Crystal  Symmetry  System  Method  Remark  Result  measured
Mg2Cu3Ge (magnesium copper germanide)  P6_3/mmc  (10-12) surface  RPBE  -  RPBE adsorption energy of H -0.154 eV  -
BeGeP2  I-42d  -  HSE06  -  calculated Eg (direct) 1.90 eV; calculated fundamental gap including spin–orbit effects 1.56 eV; crystal density 3.43 g/cc; formation energy with respect to competing phases -39 meV atom⁻¹  -
CdZn7Se8  F-43m  -  DD-RSH-CAM with spin-orbit coupling  -  calculated band-gap energy 2.69 eV  -
Pt15GeB16  Cm  -  r²SCAN  -  compression modulus 184 GPa  -
gadolinium indate  P6_3/mmc  -  r²SCAN  -  volume 14.5 Å³/atom  GdInO3 (P63cm): volume 14.27 Å³/atom (273 K, diffraction)
Al7SbC32N16H32Br24  C2  -  HSE06  -  calculated band-gap energy 2.54 eV  -
Nb3TeBr3Cl4  P3m1  -  HSE06  -  calculated band-gap energy 1.59 eV  -
SrNi2BiSb (strontium nickel bismuth antimonide)  P2_1/m  -  RPBE  -  RPBE adsorption energy of H -0.227 eV  -
chromium metaphosphate  P-6c2  -  r2SCAN+U  -  modulus of elasticity in shear 22 GPa; Young's modulus 59 GPa  -
Ag6SbF12  R-3  -  r2SCAN+rVV10  -  crystal density 5.66 g/cc; formation energy with respect to competing phases 53 meV atom⁻¹; cohesive energy per atom 3.31 eV/atom; N(EF) 0.34 per eV per atom  -
ScCo3P2 (scandium cobalt phosphide)  C2/m  -  r²SCAN  the magnetic order is undecided  total magnetic moment per atom 0.01 μB/atom  -
Mg2InTaO6 (magnesium indium tantalum oxide)  R3  -  r²SCAN  -  total magnetic moment per atom 0.00 μB/atom  -
Y7Cu16MnO32 (yttrium copper manganese oxide)  C2  -  r2SCAN+U  the magnetic order is undecided  max. atomic moment 3.53 Bohr magnetons; magnetization 0.00 T; energy of the lowest non-ferromagnetic order relative to the ferromagnetic state -14 meV per magnetic atom  -
Zr4Rh2N (zirconium rhodium nitride)  Fd-3m  (211) surface  r²SCAN  -  surface energy σ 2.06 J m-2  -
intermetallic FeRu  Pm-3m  -  r²SCAN  -  total magnetic moment per atom 0.00 μB/atom  -
CaFeC (calcium iron carbide)  P4/nmm  -  r2SCAN+rVV10  -  sliding energy barrier 9.62 meV/Å²; barrier height for layer gliding (at the higher-barrier gap where there are two) 9.62 meV/Å²  -
Sr2Bi2Se5 (strontium bismuth selenide)  P-3m1  -  HSE06  -  calculated band-gap energy 1.24 eV  -
1T-tin disulfide  -  (0001) surface  r2SCAN+rVV10  -  surface energy σ 0.14 J m-2  -
Ta2GeB  P6_3/mmc  (0001) surface  the study of adsorption in BEEF-vdW (on RPBE's structures)  -  BEEF-vdW ensemble spread in ΔE_ads(CO) 0.23 eV  -
Zn2Sc2O5 (zinc scandium oxide)  R3m  -  r2SCAN+rVV10  -  formation energy per atom -2.81 eV/atom  -
V6Si5 (vanadium silicide)  Ibam  (101) surface  r²SCAN  -  surface energy σ 2.29 J m-2  -
CdPbSbAs  Cc  -  r2SCAN+rVV10  -  modulus of elasticity in shear 18 GPa; Young's modulus 48 GPa  -
intermetallic La2Rh2Zn15  R-3m  (10-11) surface  r²SCAN  -  surface energy σ 1.10 J m-2  -
AgSn2P (silver tin phosphide)  R-3m  -  r²SCAN  -  total magnetic moment per atom 0.00 μB/atom  -